BLYP gives a two-dimensional structure of VS2 a magnetic moment of 0.32 μB per atom.

r²SCAN predicts that tetragonal NiFe2 (I4/mmm, no. 139) has a magnetic moment of 2.03 μB per atom.

PBE+U predicts that orthorhombic NiIrSr4O8 (Cmmm, no. 65) has a magnetic moment of 0.00 μB per atom.

GGA-PBE gives alpha-HFeO2 (FM ordering) a magnetic moment of 1.03 μB per atom.

WC predicts that cubic SrRuO3 (Pm-3m) has a magnetic moment of 0.28 μB per atom. In experiments on SrRuO3 (orthorhombic distorted perovskite (GdFeO3 type), Pnma), the saturation moment per atom is 0.28 μB (high-field magnetization).

r²SCAN predicts that Sr3ZrTiRuO9 (P3m1) (-1.6% uniaxial strain along [0001]) has a magnetic moment of 0.13 μB per atom.

GGA-PBE gives monoclinic NiCo3Fe2 (Cm, no. 8) (+2.25% biaxial (100) strain at constant perpendicular cell length) a magnetic moment of 1.86 μB per atom.

HSE gives cubic Cr4ZnCoO8 (F-43m, no. 216) a magnetic moment of 1.07 μB per atom.

GGA-PBEsol predicts that tetragonal Ga2Fe (P4/mmm, no. 123) (constrained to the FeSi2 lattice) has a magnetic moment of 0.15 μB per atom.

LDA gives Ni a magnetic moment of 0.61 μB per atom. In experiments on it, the saturation moment per atom is 0.606 μB (extrapolated to 0 K).

GGA-PBE predicts that rhombohedral Ti2CoMgO6 (R3, no. 146) (under uniaxial strain of +2.4% in the [1-100] direction) has a magnetic moment of 0.30 μB per atom.

r²SCAN predicts that β-V2Mn2O7 (+2% (100) biaxial strain) has a magnetic moment of 0.91 μB per atom.

GGA-PBE predicts that tetragonal Ni9PtFePd (P4mm, no. 99) has a magnetic moment of 0.77 μB per atom.

PW91 predicts that tetragonal VPbO3 (P4mm, no. 99) (+2.25% (001) biaxial strain) has a magnetic moment of 0.00 μB per atom.

GGA-PBE predicts that monoclinic MnHgS2 (Cm, no. 8) (constrained to the CdMnS2 lattice) has a magnetic moment of 0.00 μB per atom.

r²SCAN gives cubic FeO (Fm-3m, no. 225) (I4/mmm symmetry prior to optimization) a magnetic moment of 2.00 μB per atom.